r²SCAN gives cubic VN (Fm-3m) a C44 of 142.3 GPa, a ν_VRH of 0.278, a longitudinal wave velocity of the polycrystalline aggregate of 9.568 km s⁻¹, a transverse sound velocity vt of the polycrystalline aggregate of 5.304 km s⁻¹ and a θD from elastic constants of 858.1 K. In the lab, it shows a Debye temperature of 527 K (NaCl type, 298 K, diffraction, X-ray Debye-Waller factors). In the lab, VN (Fm-3m) shows a C44 of 133 GPa (film, line-focus acoustic microscopy) and a Poisson's ratio of 0.256 (film, VRH average of measured elastic constants).

SevenNet-0+D3(BJ) (machine-learned potential) gives rhombohedral MgZnSi₂O₆ (R3) a C44 of 62.41 GPa, a ν_VRH of 0.269, a longitudinal wave velocity of the polycrystalline aggregate of 8.153 km s⁻¹, a transverse sound velocity vt of the polycrystalline aggregate of 4.582 km s⁻¹ and a θD from elastic constants of 730.7 K.